Calculated properties

Task: estimate the EAM (force field) result for tetragonal WMoCuAl₅ in No. 123.
Answer: polycrystalline shear modulus in the Voigt-Reuss-Hill approximation 33.15 GPa, isotropic Young's modulus in the Voigt–Reuss–Hill (VRH) scheme 89.29 GPa, elastic constant C11 128.0 GPa, elastic constant C12 97.79 GPa, elastic constant C13 79.30 GPa and elastic constant C33 113.5 GPa

Task: estimate the r²SCAN result for cubic RhCuAl in No. 216.
Answer: room-temperature resistivity 22.7 uOhm cm

Q: What does GGA-PBEsol give for tetragonal Hf₂TiZrN₄ in No. 119 (in the unit cell of Hf₂TiNbN₄)?
A: The average nearest-neighbor distance ⟨dNN⟩ is 2.187 Å and the ⟨dNN⟩ (Zr site, 6-fold coordination) is 2.212 Å.

Q: What does r²SCAN give for rhombohedral RuNbCN in No. 160?
A: The lowest optical-branch frequency at the BZ center (negative for an imaginary mode) is 181.8 1/cm.

Q: What does GGA-PBEsol give for CSiGe2 in P-4m2 (remark: without LO-TO splitting)?
A: The highest Γ-point phonon frequency is 570 1/cm.

Q: What does PET-OMAD-S (machine-learned potential) give for chalcopyrite NaPN₂ in No. 122 (biaxial ε∥ = +3%, (001) plane)?
A: The energy relative to the unstrained structure is 12.16 meV per atom and the mean in-plane stress σ∥ (positive = tensile) is 6.110 GPa.

Experiment gives AuMg (Pm-3m) a volume of 17.48 Å³/atom (diffraction).
Task: estimate the GGA-PBE result for CsCl-type AuMg.
Answer: average volume per atom 18.0 Å³/atom

Task: estimate the rev-vdW-DF2 result for osarsite (OsAsS) in No. 14.
Answer: average volume per atom 16.7 Å³/atom

Task: estimate the GGA-PBE result for blue gold (AuIn₂).
Answer: density of states within about 0.2 eV of the Fermi energy 0.349 states/eV per atom and Fermi-surface average of vF 11.78 10⁵ m/s

Q: What does GGA-PBE give for tetragonal TaMo₃ in No. 123 (in the unit cell of WMo₃)?
A: The Fermi-surface average of vF is 6.780 10⁵ m/s.

Q: What does revPBE give for diamond-cubic Ge (at 6 GPa)?
A: The calculated energy gap is 0.52 eV.

Q: What does GGA-PBEsol give for trigonal Pt₂CuAl in No. 156?
A: The formation energy is -0.32 eV/atom.

Task: estimate the GGA-PBEsol result for trigonal SrGaSiH in No. 156 (+2% biaxial strain in (0001), no Poisson relaxation).
Answer: energy relative to the unstrained structure 8.015 meV per atom and mean in-plane stress σ∥ (positive = tensile) 3.545 GPa

When unstrained Sn (Fd-3m) is measured, the volume is 34.19 Å³/atom (diffraction).
Q: What does r²SCAN give for gray tin (Sn) (biaxial ε∥ = -0.8%, (110) plane)?
A: The average volume per atom is 35.0 Å³/atom.

Q: What does GGA-PBEsol give for trigonal WMoCGe in No. 156?
A: The average volume per atom is 12.8 Å³/atom.

Task: estimate the HSE06@PBE result for rhombohedral ordered AlSe₀.₅S₀.₅ in No. 160.
Answer: calculated energy gap 1.99 eV

Task: estimate the r²SCAN result for hexagonal HfWRuC in No. 187.
Answer: formation energy -0.31 eV/atom

Task: estimate the GGA-PBEsol result for trigonal ordered AlP₀.₅As₀.₅ in No. 156 (biaxial ε∥ = +2.4%, (0001) plane).
Answer: average volume per atom 22.4 Å³/atom

Experiment gives Rb (Im-3m) a volume of 88.56 Å³/atom (90 K, diffraction).
Q: What does GGA-PBEsol give for body-centered cubic Rb?
A: The average volume per atom is 86.2 Å³/atom.

Q: What does PET-OMAD-S (machine-learned potential) give for AlB2-type NbB₂?
A: The average volume per atom is 9.1 Å³/atom.

Q: What does r²SCAN give for tetragonal HfNbC₂ in No. 123?
A: The density of states within about 0.2 eV of the Fermi energy is 0.282 states/eV per atom, the Fermi-surface average of vF is 7.449 10⁵ m/s, the polycrystalline shear modulus in the Voigt-Reuss-Hill approximation is 211.8 GPa, the isotropic Young's modulus in the Voigt–Reuss–Hill (VRH) scheme is 506.8 GPa, the elastic constant C11 is 547.0 GPa and the elastic constant C12 is 163.9 GPa.

Task: estimate the GGA-PBEsol result for cubic TaNiSi in No. 216 (in the unit cell of HfNiSi).
Answer: average nearest-neighbor distance ⟨dNN⟩ 2.477 Å and ⟨dNN⟩ (Ta site, 4-fold coordination) 2.477 Å

Task: estimate the GGA-PBE result for HfTa2C3 in P-3m1.
Answer: average volume per atom 11.4 Å³/atom

In the lab, unstrained CdS (P63mc) shows a shear modulus of 15 GPa, a Young's modulus of 42 GPa and a Poisson's ratio of 0.38.
Task: estimate the GGA-PBEsol result for zinc blende CdS (biaxial ε∥ = +0.75%, (110) plane).
Answer: polycrystalline shear modulus in the Voigt-Reuss-Hill approximation 17.83 GPa, isotropic Young's modulus in the Voigt–Reuss–Hill (VRH) scheme 48.65 GPa, energy relative to the unstrained structure 0.666 meV per atom, mean in-plane stress σ∥ (positive = tensile) 0.654 GPa and Poisson's ratio (Hill) 0.364

Q: What does LDA give for cubic Rb₂Se (biaxial ε∥ = -0.75%, (001) plane)?
A: The energy relative to the unstrained structure is 0.447 meV per atom and the mean in-plane stress σ∥ (positive = tensile) is -0.240 GPa.

When unstrained ZnO (P63mc) is measured, the electron mass is 0.28 m_e (density-of-states).
Task: estimate the LDA result for B4 ZnO (biaxial ε∥ = +2.25%, (0001) plane).
Answer: CBM effective mass 0.17 m₀

In the lab, NaCl (Fm-3m) shows a bulk modulus of 24 GPa (300 K).
Task: estimate the GGA-PBE result for rock salt NaCl.
Answer: bulk modulus K 24 GPa

In experiments on Y2C (R-3m) at ambient pressure, the resistivity is 217 μΩ cm (polycrystal, 300 K).
Q: What does GGA-PBEsol give for rhombohedral Y₂C in No. 166 (at 1.5 GPa)?
A: The ρab (phonon-limited, 300 K) is 39.63 uOhm cm, the phonon-induced electrical resistivity in the c direction at 300 K is 95.32 uOhm cm, the λe-ph is 0.290 and the electron MFP at 300 K is 3.997 nm.

In the lab, Ga2S3 (Cc) shows a highest zone-centre phonon of 407 cm⁻¹ (powder, Raman scattering).
Task: estimate the GGA-PBEsol result for rhombohedral Ga₂S₃ in No. 167 (remark: without LO-TO splitting).
Answer: highest Γ-point phonon frequency 362 1/cm

Task: estimate the GFN1-xTB (tight binding) result for trigonal ordered In₀.₅Ga₀.₅N in No. 156 (biaxial ε∥ = +1.2%, (0001) plane).
Answer: energy relative to the unstrained structure 2.059 meV per atom and mean in-plane stress σ∥ (positive = tensile) 1.881 GPa

Q: What does LDA give for orthorhombic FeAs₂ in No. 58 (remark: doubtful: the gap is so narrow that the bands may be inverted)?
A: The directional harmonic mean hole mass ⟨1/mh*⟩⁻¹ is 0.641 m₀.

Task: estimate the GGA-PBEsol result for cubic Nb₃Au₅ in No. 229.
Answer: average volume per atom 17.4 Å³/atom